First-principles data

r²SCAN gives MnBeSr2N4 in Cmc2_1, No. 36 a largest atom-resolved magnetic moment of 0.89 Bohr magnetons, a saturation magnetic polarisation J_s of 0.00 T and a min(E_non-FM) − E_FM of -2 meV per magnetic atom.
r²SCAN gives half-Heusler SnIrTi a largest atom-resolved magnetic moment of 0.60 Bohr magnetons, a saturation magnetic polarisation J_s of 0.19 T, a magnitude of the spin polarization at the Fermi level of 71 % and a min(E_non-FM) − E_FM of 30 meV per magnetic atom.
r²SCAN+rVV10 predicts that Mn2HgTe2 in I4/mmm, No. 139 has a largest atom-resolved magnetic moment of 4.18 Bohr magnetons, a saturation magnetic polarisation J_s of 0.00 T and a min(E_non-FM) − E_FM of -338 meV per magnetic atom.
r²SCAN predicts that Mn3Rb2S4 in Fmmm, No. 69 has a largest atom-resolved magnetic moment of 4.05 Bohr magnetons and a saturation magnetic polarisation J_s of 0.00 T.
r²SCAN predicts that Mn2CaP2 in P-3m1, No. 164 has a largest atom-resolved magnetic moment of 3.84 Bohr magnetons, a saturation magnetic polarisation J_s of 0.00 T and a min(E_non-FM) − E_FM of -405 meV per magnetic atom. In the lab, Mn2CaP2 (P-3m1) shows an ordered moment of 4.2 μB (for Mn, give or take 0.5, at a low temperature, by neutron diffraction, on a single crystal).
PBE gives CeBC3 in Pbam a largest atom-resolved magnetic moment of 0.45 Bohr magnetons, a saturation magnetic polarisation J_s of 0.12 T, a magnitude of the spin polarization at the Fermi level of 58 % and a min(E_non-FM) − E_FM of 2 meV per magnetic atom.
r²SCAN predicts that NaYbS2 in R-3m has a largest atom-resolved magnetic moment of 0.76 Bohr magnetons, a saturation magnetic polarisation J_s of 0.00 T, a magnitude of the spin polarization at the Fermi level of 0.0 % and a min(E_non-FM) − E_FM of -8 meV per magnetic atom. As measured, it has a saturation moment per atom of 0.4 μB (in a saturating field, in the basal plane, high-field magnetization).
r²SCAN predicts that Ti5Hf7Sb4As2 in Immm, No. 71 has a largest atom-resolved magnetic moment of 0.50 Bohr magnetons, a saturation magnetic polarisation J_s of 0.00 T, a magnitude of the spin polarization at the Fermi level of 0.0 % and a min(E_non-FM) − E_FM of -12 meV per magnetic atom.
r²SCAN+U predicts that FePdF5 in C2 has a largest atom-resolved magnetic moment of 3.97 Bohr magnetons and a saturation magnetic polarisation J_s of 0.39 T.
r²SCAN+U gives CrLi2O3 in Ama2, No. 40 a largest atom-resolved magnetic moment of 1.56 Bohr magnetons, a saturation magnetic polarisation J_s of 0.00 T and a min(E_non-FM) − E_FM of -2 meV per magnetic atom.
PBE predicts that GdCs3I6 in R-3m, No. 166 has a largest atom-resolved magnetic moment of 6.92 Bohr magnetons, a saturation magnetic polarisation J_s of 0.11 T and a min(E_non-FM) − E_FM of 0.0 meV per magnetic atom.
r²SCAN+U predicts that VTl2O3 in P2_1/m, No. 11 (remark: the magnetic order is undecided) has a largest atom-resolved magnetic moment of 0.71 Bohr magnetons, a saturation magnetic polarisation J_s of 0.11 T and a min(E_non-FM) − E_FM of 0.0 meV per magnetic atom.
r²SCAN predicts that LaMn4As12 in Im-3 has a largest atom-resolved magnetic moment of 3.07 Bohr magnetons, a saturation magnetic polarisation J_s of 0.00 T, a magnitude of the spin polarization at the Fermi level of 0.0 % and a min(E_non-FM) − E_FM of -72 meV per magnetic atom.
r²SCAN predicts that Cu2Y2O5 in C2/c, No. 15 (remark: the magnetic order is undecided) has a largest atom-resolved magnetic moment of 0.64 Bohr magnetons, a saturation magnetic polarisation J_s of 0.19 T and a min(E_non-FM) − E_FM of 0.0 meV per magnetic atom.
r²SCAN+U gives Sr2Fe2O5 in I4/mmm a largest atom-resolved magnetic moment of 3.60 Bohr magnetons, a saturation magnetic polarisation J_s of 0.00 T and a min(E_non-FM) − E_FM of -309.9 meV per magnetic atom. Measurements on Sr2Fe2O5 (Pnma) find an ordered moment of 4.5 μB (for Fe, 77 K).
r²SCAN+U gives Ac2NiVO6 in R-3 a largest atom-resolved magnetic moment of 1.68 Bohr magnetons, a saturation magnetic polarisation J_s of 0.28 T and a min(E_non-FM) − E_FM of 9 meV per magnetic atom.
PBE predicts that Cs4Cu3F8 in I4/mmm has a largest atom-resolved magnetic moment of 0.61 Bohr magnetons, a saturation magnetic polarisation J_s of 0.00 T and a min(E_non-FM) − E_FM of -1 meV per magnetic atom.
PBE gives BeLaSi in P-6m2, No. 187 a largest atom-resolved magnetic moment of 0.13 Bohr magnetons, a saturation magnetic polarisation J_s of 0.09 T, a magnitude of the spin polarization at the Fermi level of 46 % and a min(E_non-FM) − E_FM of 11 meV per magnetic atom.
PBE predicts that Li2Y3Mn2Te8 in R-3m has a largest atom-resolved magnetic moment of 4.14 Bohr magnetons, a saturation magnetic polarisation J_s of 0.22 T, a magnitude of the spin polarization at the Fermi level of 100 % and a min(E_non-FM) − E_FM of 35 meV per magnetic atom.
r²SCAN gives Ru12SrNa2O24 in I4/m, No. 87 a largest atom-resolved magnetic moment of 0.33 Bohr magnetons, a saturation magnetic polarisation J_s of 0.09 T and a magnitude of the spin polarization at the Fermi level of 22 %.
r²SCAN predicts that orthorhombic perovskite EuCsBr3 has a largest atom-resolved magnetic moment of 6.90 Bohr magnetons, a saturation magnetic polarisation J_s of 0.40 T and a min(E_non-FM) − E_FM of 0.0 meV per magnetic atom.
r²SCAN predicts that Be2PtMn in Fm-3m, No. 225 has a largest atom-resolved magnetic moment of 3.49 Bohr magnetons, a saturation magnetic polarisation J_s of 0.92 T, a magnitude of the spin polarization at the Fermi level of 38 % and a min(E_non-FM) − E_FM of 172 meV per magnetic atom.
r²SCAN gives CuNiO2 in R-3m a largest atom-resolved magnetic moment of 1.08 Bohr magnetons, a saturation magnetic polarisation J_s of 0.28 T, a magnitude of the spin polarization at the Fermi level of 100 % and a min(E_non-FM) − E_FM of 24 meV per magnetic atom.
r²SCAN+U gives Co2CaO4 in Cmcm, No. 63 a largest atom-resolved magnetic moment of 2.90 Bohr magnetons, a saturation magnetic polarisation J_s of 0.00 T and a min(E_non-FM) − E_FM of -139 meV per magnetic atom.
r²SCAN+rVV10 predicts that Au2ReCl6 in P21/c has a largest atom-resolved magnetic moment of 1.54 Bohr magnetons, a saturation magnetic polarisation J_s of 0.00 T, a magnitude of the spin polarization at the Fermi level of 0.0 % and a min(E_non-FM) − E_FM of -35 meV per magnetic atom.
HSE06 predicts that Lu2CuRuO6 in P21/c has a largest atom-resolved magnetic moment of 1.12 Bohr magnetons, a saturation magnetic polarisation J_s of 0.00 T and a min(E_non-FM) − E_FM of -38 meV per magnetic atom.
PBEsol gives GdAgCs2Br6 in Fm-3m, No. 225 (remark: the magnetic order is undecided) a largest atom-resolved magnetic moment of 6.87 Bohr magnetons, a saturation magnetic polarisation J_s of 0.00 T and a min(E_non-FM) − E_FM of 0.0 meV per magnetic atom.
r²SCAN+U+rVV10 gives MoHfI2Br5 in P2/c, No. 13 a largest atom-resolved magnetic moment of 2.29 Bohr magnetons, a saturation magnetic polarisation J_s of 0.00 T and a min(E_non-FM) − E_FM of -122 meV per magnetic atom.
r²SCAN gives Ag3CuF6 in P-3m1 a largest atom-resolved magnetic moment of 1.05 Bohr magnetons, a saturation magnetic polarisation J_s of 0.00 T and a min(E_non-FM) − E_FM of -29 meV per magnetic atom.
r²SCAN+rVV10 gives LiNbVF6 in P42nm a largest atom-resolved magnetic moment of 1.88 Bohr magnetons, a saturation magnetic polarisation J_s of 0.00 T and a min(E_non-FM) − E_FM of -75 meV per magnetic atom.
r²SCAN+U+rVV10 gives KLiMn2O4 in Cmcm a largest atom-resolved magnetic moment of 3.31 Bohr magnetons, a saturation magnetic polarisation J_s of 0.00 T and a min(E_non-FM) − E_FM of -50 meV per magnetic atom.
r²SCAN gives Os2Na2Cs3O11 in P1, No. 1 (remark: the magnetic order is undecided) a largest atom-resolved magnetic moment of 0.75 Bohr magnetons, a saturation magnetic polarisation J_s of 0.03 T and a min(E_non-FM) − E_FM of 0.0 meV per magnetic atom.